Calculated properties

| Compound | Symmetry | Theory | Remark | Result | observed |
|---|---|---|---|---|---|
| Pd2PSb2Br | P21, monoclinic | PET-OMat-S (machine-learned potential) | - | G_Hill 24.09 GPa; Hill Young's modulus EH 65.77 GPa; isotropic Poisson ratio (VRH) 0.365; polycrystalline longitudinal elastic wave velocity vl 3.959 km s⁻¹; transverse sound velocity vt of the polycrystalline aggregate 1.824 km s⁻¹; Debye temperature ΘD from the average sound velocity 219.4 K | - |
| YScF6 | P-3m1 | SevenNet-l3i5+D3(BJ) (machine-learned potential) | - | G_Hill 43.00 GPa; Hill Young's modulus EH 112.1 GPa; single-crystal elastic constant C11 158.7 GPa; single-crystal elastic constant C12 67.14 GPa; single-crystal elastic constant C13 25.72 GPa; single-crystal elastic constant C33 321.5 GPa | - |
| Cd5ZnS5Se | P3m1, trigonal | PET-OMAD-S (machine-learned potential) | - | G_Hill 17.33 GPa; Hill Young's modulus EH 47.41 GPa; single-crystal elastic constant C11 81.10 GPa; single-crystal elastic constant C12 49.18 GPa; single-crystal elastic constant C13 44.03 GPa; single-crystal elastic constant C33 101.9 GPa | - |
| Mg2BiSb3O12 | Cmm2 | MACE-MPA-0 (machine-learned potential) | - | G_Hill 80.47 GPa; Hill Young's modulus EH 204.4 GPa; isotropic Poisson ratio (VRH) 0.270; polycrystalline longitudinal elastic wave velocity vl 6.389 km s⁻¹; transverse sound velocity vt of the polycrystalline aggregate 3.584 km s⁻¹; Debye temperature ΘD from the average sound velocity 518.7 K | - |
| Ru2CoNiSi8 | Cm | PET-OMat-S (machine-learned potential) | - | G_Hill 55.53 GPa; Hill Young's modulus EH 149.4 GPa; isotropic Poisson ratio (VRH) 0.345; polycrystalline longitudinal elastic wave velocity vl 6.581 km s⁻¹; transverse sound velocity vt of the polycrystalline aggregate 3.199 km s⁻¹; Debye temperature ΘD from the average sound velocity 445.2 K | - |
| rock-salt SnTe | Fm-3m, cubic | LDA | - | G_Hill 33.71 GPa; Hill Young's modulus EH 82.30 GPa; single-crystal elastic constant C11 142.9 GPa; single-crystal elastic constant C12 2.21 GPa; single-crystal elastic constant C44 19.58 GPa; isotropic Poisson ratio (VRH) 0.221 | shear modulus 20.8 GPa (isotropic average of measured elastic constants), Young's modulus 51.2 GPa (ultrasonic pulse echo), C11 109.3 GPa (cubic, 293 K), C12 7.5 GPa (298 K), C44 11.33 GPa (rock salt, 300 K), Poisson's ratio 0.267 (isotropic average of measured elastic constants) |
| cubic BP | - | PBEsol | - | G_Hill 163.0 GPa; Hill Young's modulus EH 370.4 GPa; single-crystal elastic constant C11 346.3 GPa; single-crystal elastic constant C12 81.62 GPa; single-crystal elastic constant C44 187.3 GPa | shear modulus 136 GPa, Young's modulus 324 GPa, C11 315 GPa (zincblende), C12 100 GPa (zincblende, 298 K, Brillouin scattering), C44 160 GPa (293 K) |
| c-HfO2 | - | PET-OMAD-S (machine-learned potential) | - | G_Hill 132.2 GPa; Hill Young's modulus EH 341.2 GPa; total energy with respect to the P21/c structure 68.85 meV/atom | HfO2 (P21/c): shear modulus 109.2 GPa (powder, sonic resonance at room temperature); HfO2 (monoclinic, P21/c): Young's modulus 246 GPa (ceramic, 298 K) |
| RbYMo2O6 | P4/mmm | PET-OMat-S (machine-learned potential) | - | G_Hill 53.88 GPa; Hill Young's modulus EH 144.9 GPa; single-crystal elastic constant C11 200.7 GPa; single-crystal elastic constant C12 158.0 GPa; single-crystal elastic constant C13 82.19 GPa; single-crystal elastic constant C33 360.3 GPa | - |
| ScY2AlO6 | R3, rhombohedral | PBEsol | - | G_Hill 74.27 GPa; Hill Young's modulus EH 194.3 GPa; single-crystal elastic constant C11 308.5 GPa; single-crystal elastic constant C12 152.4 GPa; single-crystal elastic constant C13 111.1 GPa | - |
| In3BP4 | R3m, rhombohedral | PET-OMAD-S (machine-learned potential) | - | G_Hill 28.62 GPa; Hill Young's modulus EH 75.96 GPa; single-crystal elastic constant C11 100.3 GPa; single-crystal elastic constant C12 56.71 GPa; single-crystal elastic constant C13 47.12 GPa; single-crystal elastic constant C33 166.8 GPa | - |
| HgZnSeTe | R3m | PBE | doubtful | G_Hill 13.84 GPa; Hill Young's modulus EH 37.30 GPa; single-crystal elastic constant C11 57.74 GPa; single-crystal elastic constant C12 31.82 GPa; single-crystal elastic constant C13 28.39 GPa; single-crystal elastic constant C33 76.71 GPa | - |
| PdPtNi2 | P2/m, monoclinic | SevenNet-0 (machine-learned potential) | - | G_Hill 62.43 GPa; Hill Young's modulus EH 169.6 GPa; isotropic Poisson ratio (VRH) 0.358; polycrystalline longitudinal elastic wave velocity vl 4.685 km s⁻¹; transverse sound velocity vt of the polycrystalline aggregate 2.201 km s⁻¹; Debye temperature ΘD from the average sound velocity 309.8 K | - |
| Ba2GaSbO6 | P4/mmm, tetragonal | SevenNet-l3i5 (machine-learned potential) | - | G_Hill 84.33 GPa; Hill Young's modulus EH 204.9 GPa; single-crystal elastic constant C11 252.4 GPa; single-crystal elastic constant C12 78.48 GPa; single-crystal elastic constant C13 73.29 GPa; single-crystal elastic constant C33 153.5 GPa | - |
| t-Se | - | PET-OMat-S (machine-learned potential) | - | G_Hill 6.31 GPa; Hill Young's modulus EH 15.14 GPa; single-crystal elastic constant C11 8.32 GPa; single-crystal elastic constant C12 2.32 GPa; single-crystal elastic constant C13 5.61 GPa; single-crystal elastic constant C33 59.69 GPa | shear modulus 6.6 GPa (trigonal gray, polycrystal), Young's modulus 23.4 GPa (trigonal, isotropic value calculated from elastic data), C11 18.7 GPa (hexagonal, single crystal, 300 K), C12 7.3 GPa (trigonal, single crystal, 298 K), C13 26.2 GPa (hexagonal, single crystal, 300 K), C33 76.1 GPa (trigonal, single crystal, 298 K) |
| RbSn2PCl6 | P4/mmm, tetragonal | PET-OMat-S (machine-learned potential) | - | G_Hill 10.75 GPa; Hill Young's modulus EH 28.26 GPa; single-crystal elastic constant C11 55.45 GPa; single-crystal elastic constant C12 8.53 GPa; single-crystal elastic constant C13 10.88 GPa; single-crystal elastic constant C33 56.54 GPa | - |